DFT results

Crystal, Symmetry, Case, Method, Remark, Result, expt.
rhombohedral ordered Cs0.5Li0.5O4Br0.5Cl0.5, R3m, -, DFT (LDA), -, average volume per atom 14.2 Å^3/atom, -
orthorhombic Sn2BiNaO6, Cmm2, -, BLYP, -, average volume per atom 14.5 Å^3/atom, -
tetragonal Pt2SrSiGe, I4mm, -, MACE-MPA-0 (machine-learned potential), -, K_0 75 GPa, -
monoclinic PdSe2, C2/m, -, DFT-HSE06, -, mean density of states in a window of roughly ±0.4 eV centred on E_F 0.278 states/eV per atom, -
tetragonal PbRb2F2I4, I4/mmm, -, DFT-r2SCAN, -, average volume per atom 37.9 Å^3/atom, -
CuGe2As3, Imm2, -, DFT-r2SCAN, -, formation enthalpy -0.07 eV per atom, -
tetragonal ordered ZrTaTe0.25Se0.75, I4mm, -, rVV10, -, K_0 67 GPa, -
rhombohedral Ni7Mn, R-3m, -, DFT-PBEsol, -, elastic constant C13 118.0 GPa; elastic constant C33 404.7 GPa; elastic constant C44 86.31 GPa; highest zone-center phonon frequency of the computed cell 310.6 cm-1; highest spin moment of any atom 3.117 μ_B; Voigt-Reuss-Hill Poisson ratio ν_VRH 0.298, -
triclinic BiIn7O12, P1, on the lattice of BiSb7O12, HSE06+D3(BJ), -, calculated minimum direct band gap 1.859 eV, -
chalcopyrite CdSiAs2, -, -1.5% biaxial strain in the (100) plane, vdW-DF2, -, electron band mass 0.05 m₀, -
tetragonal ZnCdCaSi2, I-4m2, -, MACE-MPA-0 (machine-learned potential), -, G_VRH 21.97 GPa; Young's modulus E in the Hill approximation 58.38 GPa; elastic constant C11 90.74 GPa; elastic constant C12 27.73 GPa; elastic constant C13 40.53 GPa; elastic constant C33 121.2 GPa, -
cubic Ti2CoO4, Fd-3m, -, DFT-r2SCAN, doubtful, average volume per atom 10.8 Å^3/atom, -
orthorhombic HfAgScS4, Imma, "-3% uniaxial strain along [010], other dimensions held", DFT-HSE06, -, calculated E_g 1.61 eV, -
rhombohedral Mg7Se5Te2, R3m, -1% uniaxial strain along [11-20], DFT-PBEsol, -, reciprocal of the direction-averaged inverse hole effective mass 0.501 m₀; strain energy 0.374 meV per atom; stress along the uniaxial loading direction (positive for tension) -0.415 GPa, -
chalcopyrite AgGaS2, I-42d, +1% uniaxial strain along [100], DFT-HSE06, -, calculated E_g 2.27 eV, "unstrained AgGaS2 (chalcopyrite, I-42d): band gap = 2.7 eV (298 K)"
hexagonal PdLa2As2, P63/mmc, +1% biaxial strain in the (0001) plane, DFT-r2SCAN, -, average volume per atom 25.7 Å^3/atom, -
rhombohedral PbCaLi2Cl6, R3, "+3% uniaxial strain along [0001], other dimensions held", r²SCAN-L, doubtful, reciprocal of the direction-averaged inverse hole effective mass 2.914 m₀, -
orthorhombic ordered PbGe0.4Sn0.6, Imm2, +1% biaxial strain in the (010) plane, DFT-r2SCAN, -, a-axis length 4.669 Å; cell parameter along the b axis 4.612 Å; unit cell dimension c 33.71 Å; density 7.032 g/cm3; mean distance to the closest neighbouring atom 2.829 Å; shortest Sn nearest-neighbour distance 2.740 Å, -
trigonal AlB5N6, P3m1, -, PBE0@PBE, -, calculated minimum direct band gap 6.804 eV, -
tetragonal Ni5Ta, P4/mmm, -, DFT-r2SCAN, -, mean density of states in a window of roughly ±0.2 eV centred on E_F 0.613 states/eV per atom; spin polarisation in the vicinity of the Fermi level -45.10 %; highest spin moment of any atom 0.710 μ_B, -
triclinic SnCrRbSe4, P1, P1 order with 67% unlike pairs, DFT-r2SCAN, -, density 4.573 g/cm3; mean distance to the closest neighbouring atom 2.707 Å; a-axis length 7.582 Å; cell parameter along the b axis 9.341 Å; unit cell dimension c 10.09 Å, -
orthorhombic C8H4Cr2O8P2, Cmce, -, r²SCAN+rVV10, -, a-axis length 12.11 Å; cell parameter along the b axis 11.30 Å; unit cell dimension c 9.524 Å; density 2.009 g/cm3; mean distance to the closest neighbouring atom 1.272 Å, "a = 12.255, b = 11.595, c = 9.72 Å (123 K, diffraction, on the paper's own axes)"
hexagonal ordered W0.25Mo0.75Se2, P-6m2, -1% biaxial strain in the (0001) plane, DFT-r2SCAN, -, electron band mass 0.52 m₀, -
orthorhombic Ir2Ti, Cmmm, -, DFT-HSE06, -, average volume per atom 14.3 Å^3/atom, -